{"compound": "MoPd₂Au", "space_group": "P4/mmm, No. 123", "method": "DFT-r2SCAN", "mean atomic volume [Å3/atom]": 15.6}
{"compound": "SrRu₂O₆", "space_group": "P3̄1m, No. 162", "experimental value": "band gap 0.4 eV (single crystal, 10 K, Ru L3 RIXS)", "method": "GW (G0W0 from r2SCAN)", "theoretical bandgap [eV]": 1.61}
{"compound": "Mg₇Ga₅Sn", "space_group": "Imm2, No. 44", "method": "DFT-r2SCAN", "Ga–Ga nearest-neighbor distance [Å]": 2.72, "shortest Mg–Ga distance [Å]": 2.78, "Mg–Mg nearest-neighbor distance [Å]": 2.98, "shortest Mg–Sn distance [Å]": 3.05}
{"compound": "BaV₁₀S₁₆", "space_group": "P1̄, No. 2", "method": "DFT-r2SCAN", "elastic tensor component C44 [GPa]": 37.9, "elastic tensor component C55 [GPa]": 44.6, "elastic tensor component C66 [GPa]": 40.2, "elastic tensor component C14 [GPa]": 5.8, "elastic tensor component C15 [GPa]": -0.3, "elastic tensor component C16 [GPa]": -2.6}